DFT-PBEsol predicts that HfZrTi2N4 (space group P4/mmm) has an average DOS within approximately ±0.2 eV of the Fermi level of 0.396 states/eV per atom, an arithmetic mean of the Voigt and Reuss shear moduli of 181.1 GPa, an E<sub>VRH</sub> of 447.1 GPa, a C11 of 515.3 GPa, a C12 of 211.3 GPa and a C13 of 111.8 GPa. DFT-PBE gives Mo (P = 7.5 GPa) an average DOS within approximately ±0.2 eV of the Fermi level of 0.625 states/eV per atom, a ⟨v<sub>F</sub>⟩ of 7.947 10⁵ m/s, an arithmetic mean of the Voigt and Reuss shear moduli of 127.2 GPa, an E<sub>VRH</sub> of 333.2 GPa, a C11 of 504.1 GPa and a C12 of 186.4 GPa. As measured, Mo (Im-3m) at ambient pressure has a shear modulus of 125.6 GPa, a C11 of 460 GPa (single crystal, 293 K, ultrasonic) and a C12 of 172.7 GPa (single crystal). As measured, Mo (bcc, Im-3m) at ambient pressure has a Young's modulus of 325 GPa. DFT-PBEsol gives LaIrSi<sub>3</sub> (space group I4mm, no. 107) an average DOS within approximately ±0.2 eV of the Fermi level of 0.323 states/eV per atom, an arithmetic mean of the Voigt and Reuss shear moduli of 71.35 GPa, an E<sub>VRH</sub> of 181.9 GPa, a C11 of 228.7 GPa, a C12 of 73.96 GPa and a C13 of 92.77 GPa. DFT-PBEsol predicts that YB2C2 (space group P4/mbm) has an average DOS within approximately ±0.2 eV of the Fermi level of 0.176 states/eV per atom, an arithmetic mean of the Voigt and Reuss shear moduli of 132.7 GPa, an E<sub>VRH</sub> of 321.7 GPa, a C11 of 537.7 GPa, a C12 of 213.9 GPa and a C13 of 41.71 GPa. When it is measured, the shear modulus is 87 GPa (polycrystal) and the Young's modulus is 207 GPa (polycrystal). DFT-r2SCAN gives delta′-NbN ((0001) in-plane biaxial strain of +2%) an average DOS within approximately ±0.2 eV of the Fermi level of 0.196 states/eV per atom, a ⟨v<sub>F</sub>⟩ of 4.698 10⁵ m/s, an unscreened plasma energy averaged over polarisation directions of 3.285 eV, a bare in-plane plasma frequency ω<sub>p</sub>,ab of 3.056 eV, a c-axis Drude plasma frequency of 3.702 eV and a bulk resistivity × MFP, directional mean of 22.67 10⁻¹⁶ Ω m². In experiments on NbN (Fm-3m), the plasma energy is 8.89 eV (film, Drude-Lorentz fit to a published dielectric function) and the plasma energy is 10.6 eV (film, ellipsometry). LDA (VWN) gives Zr<sub>2</sub>TiC<sub>3</sub> (space group P-3m1, no. 164) an average DOS within approximately ±0.2 eV of the Fermi level of 0.154 states/eV per atom. DFT-r2SCAN gives β-Sn an average DOS within approximately ±0.2 eV of the Fermi level of 0.447 states/eV per atom, a ⟨v<sub>F</sub>⟩ of 13.27 10⁵ m/s, an unscreened plasma energy averaged over polarisation directions of 9.084 eV, a bare in-plane plasma frequency ω<sub>p</sub>,ab of 9.338 eV, a c-axis Drude plasma frequency of 8.553 eV and a bulk resistivity × MFP, directional mean of 8.635 10⁻¹⁶ Ω m². DFT-PBE gives BiIn<sub>2</sub> (space group Fm-3m, no. 225) an average DOS within approximately ±0.2 eV of the Fermi level of 0.700 states/eV per atom and a ⟨v<sub>F</sub>⟩ of 5.454 10⁵ m/s. DFT-PBEsol gives D022-TiGa<sub>3</sub> ((001) in-plane biaxial strain of -0.5%) an average DOS within approximately ±0.2 eV of the Fermi level of 0.345 states/eV per atom, a ⟨v<sub>F</sub>⟩ of 5.699 10⁵ m/s, an unscreened plasma energy averaged over polarisation directions of 4.662 eV, a bare in-plane plasma frequency ω<sub>p</sub>,ab of 4.849 eV, a c-axis Drude plasma frequency of 4.265 eV and a bulk resistivity × MFP, directional mean of 14.50 10⁻¹⁶ Ω m². AM05 predicts that Li<sub>2</sub>F (space group P-3m1, no. 164) (lattice parameters set to Ag<sub>2</sub>F values) has an average DOS within approximately ±0.2 eV of the Fermi level of 0.138 states/eV per atom. PBE+D3 gives AgIn (space group P-6m2, no. 187) an average DOS within approximately ±0.2 eV of the Fermi level of 0.273 states/eV per atom and a ⟨v<sub>F</sub>⟩ of 11.83 10⁵ m/s. DFT-r2SCAN gives InCu (space group P4/nmm, no. 129) (lattice parameters set to TiCu values) an average DOS within approximately ±0.2 eV of the Fermi level of 0.273 states/eV per atom and a ⟨v<sub>F</sub>⟩ of 10.21 10⁵ m/s. rVV10 gives B2 ScPt an average DOS within approximately ±0.2 eV of the Fermi level of 0.656 states/eV per atom, an unscreened plasma energy averaged over polarisation directions of 6.969 eV and a bulk resistivity × MFP, directional mean of 7.571 10⁻¹⁶ Ω m². DFT (LDA) gives Zr<sub>2</sub>RuSi (space group P6<sub>3</sub>/mmc, no. 194) an average DOS within approximately ±0.2 eV of the Fermi level of 0.765 states/eV per atom. DFT-r2SCAN gives LaZn (space group Pm-3m) (on the lattice of YZn) an average DOS within approximately ±0.2 eV of the Fermi level of 0.794 states/eV per atom and a ⟨v<sub>F</sub>⟩ of 5.652 10⁵ m/s. DFT-PBEsol predicts that rock-salt NiH has an average DOS within approximately ±0.2 eV of the Fermi level of 0.392 states/eV per atom, a ⟨v<sub>F</sub>⟩ of 4.313 10⁵ m/s, an arithmetic mean of the Voigt and Reuss shear moduli of 76.58 GPa, an E<sub>VRH</sub> of 206.2 GPa, a C11 of 313.6 GPa and a C12 of 178.4 GPa. RPBE gives B2 ScCd (space group Pm-3m) an average DOS within approximately ±0.2 eV of the Fermi level of 1.060 states/eV per atom, a ⟨v<sub>F</sub>⟩ of 3.366 10⁵ m/s, an unscreened plasma energy averaged over polarisation directions of 4.022 eV and a bulk resistivity × MFP, directional mean of 12.01 10⁻¹⁶ Ω m². DFT-PBEsol gives LaZn3 (space group Pm-3m) an average DOS within approximately ±0.2 eV of the Fermi level of 0.932 states/eV per atom, an unscreened plasma energy averaged over polarisation directions of 4.428 eV and a bulk resistivity × MFP, directional mean of 11.32 10⁻¹⁶ Ω m². DFT-PBE predicts that α-Ti (space group P6<sub>3</sub>/mmc, no. 194) has an average DOS within approximately ±0.2 eV of the Fermi level of 1.052 states/eV per atom, a ⟨v<sub>F</sub>⟩ of 2.776 10⁵ m/s, an unscreened plasma energy averaged over polarisation directions of 3.937 eV, a bare in-plane plasma frequency ω<sub>p</sub>,ab of 3.895 eV, a c-axis Drude plasma frequency of 4.019 eV and a bulk resistivity × MFP, directional mean of 11.44 10⁻¹⁶ Ω m². As measured, it has a plasma energy of 2.52 eV (Drude fit by eye to infrared optical constants). DFT-PBEsol predicts that AlB2-type TiB2 (space group P6/mmm) has an average DOS within approximately ±0.2 eV of the Fermi level of 0.125 states/eV per atom, an arithmetic mean of the Voigt and Reuss shear moduli of 269.7 GPa, an E<sub>VRH</sub> of 604.6 GPa, a C11 of 675.7 GPa, a C12 of 71.31 GPa and a C13 of 111.3 GPa. Experiment gives TiB2 (P6/mmm) a shear modulus of 241 GPa (ceramic, ultrasonic velocity), a Young's modulus of 565 GPa (polycrystal, 293 K, evaluated trend of published measurements), a C11 of 671 GPa (hexagonal), a C12 of 48.98 GPa (single crystal, 300 K) and a C13 of 93 GPa (single crystal, dynamic resonance). DFT-r2SCAN gives Pd (P = 5 GPa) an average DOS within approximately ±0.2 eV of the Fermi level of 2.004 states/eV per atom, a ⟨v<sub>F</sub>⟩ of 2.974 10⁵ m/s, an unscreened plasma energy averaged over polarisation directions of 7.481 eV and a bulk resistivity × MFP, directional mean of 4.372 10⁻¹⁶ Ω m². When Pd (Fm-3m) at ambient pressure is measured, the plasma energy is 6.5 eV (crystalline, Drude range up to 0.16 eV, damping 0.16 eV, optical). WC predicts that YNi<sub>2</sub>B<sub>2</sub>C (space group I4/mmm, no. 139) has an average DOS within approximately ±0.2 eV of the Fermi level of 0.464 states/eV per atom. optB88-vdW gives NbPt<sub>2</sub> (space group Immm, no. 71) (lattice parameters set to VPt<sub>2</sub> values) an average DOS within approximately ±0.2 eV of the Fermi level of 0.475 states/eV per atom and a ⟨v<sub>F</sub>⟩ of 6.882 10⁵ m/s. DFT-PBEsol gives ZrTaSi<sub>2</sub> (space group R-3m, no. 166) an average DOS within approximately ±0.2 eV of the Fermi level of 0.583 states/eV per atom, a ⟨v<sub>F</sub>⟩ of 4.323 10⁵ m/s, an arithmetic mean of the Voigt and Reuss shear moduli of 58.71 GPa, an E<sub>VRH</sub> of 155.0 GPa, a C11 of 223.8 GPa and a C12 of 80.83 GPa. DFT-PBEsol predicts that CuAl<sub>3</sub> (space group Pm-3m, no. 221) has an average DOS within approximately ±0.2 eV of the Fermi level of 0.359 states/eV per atom, a ⟨v<sub>F</sub>⟩ of 12.13 10⁵ m/s, an arithmetic mean of the Voigt and Reuss shear moduli of 39.61 GPa, an E<sub>VRH</sub> of 105.1 GPa, a C11 of 177.6 GPa and a C12 of 62.18 GPa. rev-vdW-DF2 predicts that TaNi2 (space group I4/mmm) has an average DOS within approximately ±0.2 eV of the Fermi level of 0.451 states/eV per atom and a ⟨v<sub>F</sub>⟩ of 4.135 10⁵ m/s. LDA (VWN) gives Ta<sub>2</sub>Nb<sub>3</sub> (space group R-3m, no. 166) an average DOS within approximately ±0.2 eV of the Fermi level of 1.313 states/eV per atom. TPSS predicts that sederholmite (NiSe) has an average DOS within approximately ±0.2 eV of the Fermi level of 0.633 states/eV per atom and a ⟨v<sub>F</sub>⟩ of 4.123 10⁵ m/s. DFT-PBEsol predicts that SrSn2P2 (space group P-3m1) has an average DOS within approximately ±0.2 eV of the Fermi level of 0.479 states/eV per atom. DFT-PBEsol predicts that TaTiMo<sub>2</sub> (space group P2/m, no. 10) (lattice parameters set to TaWMo<sub>2</sub> values) has an average DOS within approximately ±0.2 eV of the Fermi level of 1.182 states/eV per atom, a ⟨v<sub>F</sub>⟩ of 3.749 10⁵ m/s, an unscreened plasma energy averaged over polarisation directions of 6.707 eV and a bulk resistivity × MFP, directional mean of 5.811 10⁻¹⁶ Ω m². WC predicts that Na (space group Im-3m) has an average DOS within approximately ±0.2 eV of the Fermi level of 0.434 states/eV per atom, a ⟨v<sub>F</sub>⟩ of 11.27 10⁵ m/s, an unscreened plasma energy averaged over polarisation directions of 6.183 eV and a bulk resistivity × MFP, directional mean of 14.05 10⁻¹⁶ Ω m². In experiments on it, the plasma energy is 5.71 eV (bcc, optical). r2SCAN+D3(BJ)-ATM gives HfMoCN (space group P3m1, no. 156) an average DOS within approximately ±0.2 eV of the Fermi level of 0.357 states/eV per atom and a ⟨v<sub>F</sub>⟩ of 3.594 10⁵ m/s.